Calculated properties

VNi2 (space group Cmcm) by GGA-PBEsol → mean atomic volume 11.1 Å3/atom [experiment: VNi2 (Immm): volume = 11.57 Å³/atom (diffraction)]
K2SnBr4 (space group C2/m) by rev-vdW-DF2 (remark: doubtful: it relaxed to a cell whose proportions differ from the given one's by over 8%) → hole effective mass (harmonic mean over directions) 1.252 m_e, Hill-averaged shear modulus G_H 7.21 GPa, isotropic Young's modulus in the Voigt–Reuss–Hill (VRH) scheme 18.72 GPa, polycrystalline Poisson's ratio ν (Hill average) 0.299, v_L (polycrystal) 2.671 km/s
Ti8CO (space group Fm-3m) by HSE06 hybrid DFT → formation energy from the elements -0.76 eV/atom
KGaC2O6 (space group R-3) by HSE06 hybrid DFT → theoretical E_gap 5.91 eV
CaMgBiH (space group P4/nmm) by HSE06 hybrid DFT (remark: without LO-TO splitting) → highest Γ-point phonon frequency 765 cm^-1
Ag2ZnSiO4 (space group Pc), -1.5% biaxial strain in the (001) plane by GGA-PBEsol → strain-induced change in total energy 1.920 meV atom⁻¹, mean biaxial stress (tension positive) -1.579 GPa
Sr2MgAl2In (space group Cm) by GGA-PBEsol → mean atomic volume 27.1 Å3/atom
ordered Cd0.75Zn0.25S (space group P-43m), at 1.5 GPa by r2SCAN meta-GGA → mean atomic volume 23.3 Å3/atom
SrCdSbH (space group P3m1), on the lattice of SrZnSbH by TASK → theoretical minimum direct band gap 2.666 eV
MgCd3Zn2S6 (space group P3m1) by r2SCAN meta-GGA → mean atomic volume 23.0 Å3/atom
MgPt2Ga (space group P4/mmm) by PET-MAD-S 1.6 (machine-learned potential) → frequency of the lowest Γ-point optical mode (negative values denote imaginary frequencies) 63.56 cm^-1
aluminum arsenide, at 6 GPa by DFT-LDA → polycrystalline Poisson's ratio ν (Hill average) 0.320, v_L (polycrystal) 6.184 km/s, S-wave velocity of the polycrystalline material 3.182 km/s, Debye temperature Θ_D from the average sound velocity 385.2 K [experiment: AlAs (F-43m) at ambient pressure: longitudinal speed of sound = 5.7 km/s (approximate, derived from GaAs/AlAs superlattice line frequencies with elastic model, along growth axis, Raman folded acoustic phonons), Debye temperature = 416 K (single crystal); AlAs (zincblende, F-43m) at ambient pressure: Poisson's ratio = 0.26]
TaNbCu3Ti3 (space group P4mm) by GGA-PBEsol → frequency of the lowest Γ-point optical mode (negative values denote imaginary frequencies) 98.20 cm^-1
NaLiCuPS4 (space group I-4), -1.6% biaxial strain in the (001) plane by CHGNet 0.3.0 (machine-learned potential) → mean atomic volume 20.3 Å3/atom
Zr8Co2NiPt (space group P422) by HSE06 hybrid DFT → electronic DOS in a window of about ±0.4 eV centered on the Fermi energy 0.846 states/eV per atom, Hill-averaged shear modulus G_H 16.70 GPa, isotropic Young's modulus in the Voigt–Reuss–Hill (VRH) scheme 47.85 GPa, second-order elastic constant C11 169.4 GPa, second-order elastic constant C12 166.7 GPa, second-order elastic constant C13 70.80 GPa
zinc-blende beryllium telluride, +2.25% shear strain between [110] and [001] by PBEsol+SOC → theoretical E_gap 1.50 eV [experiment: unstrained BeTe (F-43m): band gap = 2.8 eV]
CdHg2Zn2Se5 (space group R3m) by GGA-PBEsol (remark: without LO-TO splitting) → highest Γ-point phonon frequency 224 cm^-1
Ta4NbMo2 (space group Cmmm) by r2SCAN meta-GGA → average distance between Mo and its 4 nearest neighbours 2.580 Å
barium zirconate (space group R-3c) by HSE06 hybrid DFT → theoretical minimum direct band gap 4.849 eV [experiment: BaZrO3 (cubic perovskite, Pm-3m): smallest direct gap = 5.3 eV (Gamma-Gamma)]
ordered SrTe0.2Se0.8 (space group I4/mmm), at 1 GPa by GGA-PBEsol (remark: without LO-TO splitting) → highest Γ-point phonon frequency 181 cm^-1
rock-salt zirconium nitride, -3% uniaxial strain along [111] by GGA-PBEsol → mean atomic volume 11.6 Å3/atom [experiment: unstrained ZrN (Fm-3m): volume = 11.99 Å³/atom (diffraction)]
RbLi2Bi (space group R-3m) by GGA-PBEsol (remark: doubtful) → lattice parameter c 18.15 Å
BaCuSn3 (space group I4mm) by HSE06 hybrid DFT → compression modulus 50 GPa
Zr4MoPd (space group P4/mmm) by GGA-PBEsol → mean atomic volume 19.2 Å3/atom
NbTa2Mo6 (space group P-31m) by LAK → electronic DOS in a window of about ±0.2 eV centered on the Fermi energy 0.501 states/eV per atom
CsRbLi2I4 (space group Imm2), +2% biaxial strain in the (100) plane, other dimensions held by r2SCAN meta-GGA → average distance from each atom to its closest neighbor 3.055 Å, shortest center-to-vertex distance in the Cs coordination polyhedron 3.859 Å, d_max from Cs to its first coordination shell 4.878 Å
silicon ditelluride (space group Ibam), +1.5% biaxial strain in the (001) plane, other dimensions held by r²SCAN+D3(BJ) → strain-induced change in total energy 1.130 meV atom⁻¹, mean biaxial stress (tension positive) 0.329 GPa
In2Al2NP3 (space group Pmm2), +3% uniaxial strain along [010] by GGA-PBEsol → strain-induced change in total energy 6.486 meV atom⁻¹, uniaxial stress (tension positive) 3.494 GPa
AlIn2GaO6 (space group P-6m2), on the lattice of ScIn2GaO6 by HSE06+BSE → RI at 589 nm (incl. excitons) 2.161
zinc-blende ZnSe (space group F-43m), at 2 GPa by HLE16 → mean high-frequency relative permittivity 5.115, mean long-wavelength refractive index 2.262, extraordinary minus ordinary refractive index 0.000 [experiment: ZnSe (F-43m) at ambient pressure: electronic permittivity = 6.2, refractive index = 2.4462 (polycrystal, at 2000 nm, 293 K)]
Rb2ZnF6 (space group Fm-3m) by r2SCAN meta-GGA → frequency of the lowest Γ-point optical mode (negative values denote imaginary frequencies) 87.63 cm^-1
ZnAlBO4 (space group I-4), +1.6% biaxial strain in the (001) plane by DFT-LDA → mean atomic volume 10.0 Å3/atom